Simulation summary

PBE run on CoPt2Ni [Cm], -1.5% uniaxial strain along [100] finished: average DOS within approximately ±0.2 eV of the Fermi level = 1.162 states/eV per atom, average Fermi velocity = 2.862 10⁵ m/s, spin polarization near the Fermi level = -55.60 %, largest atomic spin magnetic moment = 1.860 μB
LDA run on SrSbO3 [Pm-3m] finished: E_f = -2.26 eV per atom
PET-MAD-S 1.6 (machine-learned potential) run on AgAl [Pmmn], (010) plane strained biaxially by -1.2% finished: strain energy = 1.940 meV per atom, mean in-plane stress (negative in compression) = -1.558 GPa
HSE06@PBE run on In3GaAl2P6 [P3m1], [11-20]–[0001] shear strain: +1.12% finished: theoretical smallest valence-to-conduction band gap at the same k-point = 1.613 eV
RPBE run on Cs2ZrF4I2 [P4/mmm] finished: N(EF) = 0.519 states/eV per atom
GFN1-xTB (tight binding) run on WS2, two-dimensional crystal, uniaxially strained by +6% along a shortest lattice vector, transverse dimensions unchanged finished: average DOS within approximately ±0.2 eV of the Fermi level = 0.280 states/eV per atom, strain energy = 24.31 meV per atom, uniaxial stress (tension positive) = 4.257 N/m
PBE run on WCo2Al [P4/mmm] finished: elastic stiffness c13 = 155.3 GPa, elastic stiffness c33 = 338.4 GPa, elastic stiffness c44 = 171.7 GPa, ν_VRH = 0.247, longitudinal wave speed cL in a polycrystal = 6.109 km/s, vt (polycrystal) = 3.539 km/s
revPBE run on CuPt-ordered In2PAs [R3m] finished: theoretical smallest valence-to-conduction band gap at the same k-point = 0.179 eV
GFN1-xTB (tight binding) run on NbW3S8 [Pmm2] finished: V/N = 16.9 Å^3/atom
PBE run on Zr3TaTi4Si8 [Pmm2] finished: density ρ = 5.619 g/cc, average nearest-neighbor distance ⟨dNN⟩ = 2.644 Å, unit-cell edge length a = 3.739 Å, length of lattice vector b = 7.642 Å, lattice constant c = 9.007 Å, ⟨d⟩ from the Ta site to its 12 NNs = 2.827 Å
PBEsol run on MgCd2HgS4 [P1], ordered P1 structure with 67% unlike-atom pairs finished: reciprocal of the direction-averaged inverse hole effective mass = 0.384 m_e, relative energy vs. Cm ordering = -0.498 meV per atom
SevenNet-l3i5 (machine-learned potential) run on HfRu2IrO8 [P2/m] finished: lowest Γ-point phonon frequency excluding acoustic modes (imaginary reported as negative) = 80.23 1/cm
PBE run on anatase HfO2 finished: V/N = 14.3 Å^3/atom [observed: HfO2 (P21/c): volume = 11.53 Å³/atom (diffraction)]
PBE run on ScLuO3 [P3m1], (0001)-plane biaxial strain: +3.6%, cell clamped out of plane (remark: doubtful) finished: strain energy = 35.73 meV per atom
PET-OMat-S (machine-learned potential) run on Fe7Ni [Cmmm] finished: V/N = 11.4 Å^3/atom
LDA run on Sn5C3Ge2 [R3m] finished: average DOS within approximately ±0.2 eV of the Fermi level = 0.246 states/eV per atom